LiInW2O8 (C2/c): theory against experiment

Density
- calculated, DFT-PBEsol: 7.401 g/cm³
- calculated, hybrid DFT (HSE06): 7.36 g/cm³
- calculated, DFT (r2SCAN): 7.41 g/cm³
- calculated, r2SCANh: 7.51 g/cm³
- experiment: 7.31 g/cm³ (single crystal)
- experiment: 7.42 g/cm³ (X-ray density, X-ray diffraction)

Volume
- calculated, DFT (r2SCAN): 11.53 Å³/atom
- calculated, r2SCANh: 11.38 Å³/atom
- calculated, DFT-PBEsol: 11.54 Å³/atom
- calculated, hybrid DFT (HSE06): 11.62 Å³/atom
- calculated, PET-OMat-S (machine-learned potential): 12.13 Å³/atom
- experiment: 11.47 Å³/atom (293 K, diffraction)